First-principles data

Q: What does r2SCAN give for Sr₂Sb in P-62m?
A: The formation energy is -0.97 eV per atom.

Task: estimate the HSE06 result for TlLi₂Br₂Cl in P-4m2.
Answer: calculated VBM–CBM gap 4.34 eV

Q: What does r²SCAN+U give for Rb3Fe4Cl12 in R-3?
A: The calculated VBM–CBM gap is 1.63 eV.

Q: What does PBE give for CrNb3S6 in P6322?
A: The net magnetic moment μ is 0.30 Bohr magnetons per atom.
Experiment gives CrNb3S6 (P6322) a saturation moment per atom of 0.29 μB (sqrt3 x sqrt3 Cr-intercalated 2H-NbS2, 4.2 K, M(H) magnetometry).

Q: What does r²SCAN+rVV10 give for LuSiH4Cl3 in R-3?
A: The ρ is 2.75 g cm⁻³, the decomposition energy (negative if stable) is 9 meV/atom and the cohesive energy is 3.68 eV per atom.

Task: estimate the r²SCAN+rVV10 result for TaSiI₄Cl₄ in Pm.
Answer: ρ 4.06 g cm⁻³, decomposition energy (negative if stable) 33 meV/atom and cohesive energy 3.42 eV per atom

Task: estimate the r²SCAN+rVV10 result for Pb₄PdCs₂ in I4/mcm.
Answer: formation energy -0.34 eV per atom

Q: What does r2SCAN give for Mn2NiAuSb2 in R3m?
A: The formation energy is -0.29 eV per atom.

Task: estimate the the learned potential PET-OMATPES, at its own relaxed structure and not DFT's result for CrSiO4 in P21/c.
Answer: MLIP-relaxed volume 8.56 Å3/atom, MLIP formation energy (MLIP-relaxed structures) -2.509 eV per atom and formation energy with respect to competing phases, with relaxations and energies from the same ML interatomic potential 105 meV/atom

Q: What does r²SCAN+rVV10 give for In₂Zn₂S₅ in R3m?
A: The ρ is 4.42 g cm⁻³, the decomposition energy (negative if stable) is 80 meV/atom and the cohesive energy is 3.46 eV per atom.

Task: estimate the HSE06 result for LuTlS₂ in R3m.
Answer: calculated direct band gap 3.21 eV

Task: estimate the r²SCAN+rVV10 result for PbAl2S4 in Cccm.
Answer: net magnetic moment μ 0.00 Bohr magnetons per atom

Task: estimate the r2SCAN result for Cd₂Co₁₅Lu₂ in R-3m.
Answer: ρ 9.67 g cm⁻³, decomposition energy (negative if stable) 124 meV/atom, cohesive energy 4.27 eV per atom and total DOS at the Fermi energy 0.69 per eV per atom

Task: estimate the r2SCAN result for CaB3C in P4/mbm.
Answer: compression modulus 185 GPa

Q: What does derived from G0W0 with the Wannier-Mott model (from r²SCAN) give for SrLiP in P6₃/mmc?
A: The calculated abs(E_g,opt − 3.9 eV) is 1.41 eV.

Q: What does r2SCAN give for GaMnCu₂ in Fm-3m?
A: The modulus of rigidity (G) is 38 GPa and the elastic modulus is 105 GPa.

Q: What does PBE give for Be₂Ca₃F₁₀ in P-1?
A: The formation energy is -3.60 eV per atom.

Task: estimate the HSE06 result for TaAlMg₂O₆ in R3.
Answer: calculated VBM–CBM gap 6.24 eV

Q: What does HSE06 give for ReTlO₄ in I4₁/amd?
A: The calculated VBM–CBM gap is 4.29 eV.

Task: estimate the PBE result for MoRbF₃ in I4/mmm.
Answer: net magnetic moment μ 0.79 Bohr magnetons per atom

Task: estimate the r²SCAN+U result for Cr2VO4 in I41md.
Answer: ρ 4.82 g cm⁻³ and decomposition energy (negative if stable) 91 meV/atom

Task: estimate the r2SCAN result for Mg₆PbO₈ in Cmmm.
Answer: ρ 4.99 g cm⁻³, decomposition energy (negative if stable) 113 meV/atom and cohesive energy 4.85 eV per atom

Q: What does HSE06 give for Be₃SeS₂ in P3m1?
A: The calculated direct band gap is 5.09 eV.

Q: What does r²SCAN+rVV10 give for Ca2AsCl in R-3m?
A: The formation energy is -1.95 eV per atom.

Q: What does r2SCAN give for Os₂InO₆ in P4₂/mnm?
A: The formation energy is -1.28 eV per atom.

Task: estimate the r2SCAN result for IrV₂B₂ in Cmmm.
Answer: cell volume per atom 10.0 Å3/atom

Q: What does r2SCAN give for Ga₆FeCe₂ in Fm-3m?
A: The largest atomic magnetic moment is 2.63 μB, the magnetic polarization J is 0.04 T, the magnitude of the spin polarization at the Fermi level is 40 % and the FM stabilisation energy against the most favourable competing order is -16 meV per magnetic atom.

Task: estimate the r²SCAN+U result for Cr₂MgK₄F₁₁ in P4/mmm.
Answer: ρ 3.13 g cm⁻³ and decomposition energy (negative if stable) 34 meV/atom

Q: What does r2SCAN give for CoNaN in P4/nmm?
A: The ρ is 3.51 g cm⁻³, the cohesive energy is 3.47 eV per atom and the total DOS at the Fermi energy is 0.52 per eV per atom.

Task: estimate the PBEsol result for TiNaKF₆ in P4/nmm.
Answer: cell volume per atom 16.0 Å3/atom

Task: estimate the r2SCAN result for PdMnSr₂O₅ in P4/mmm.
Answer: modulus of rigidity (G) 62 GPa and elastic modulus 164 GPa

Q: What does HSE06 give for RbLuF4 in P4/mmm?
A: The net magnetic moment μ is 0.00 Bohr magnetons per atom.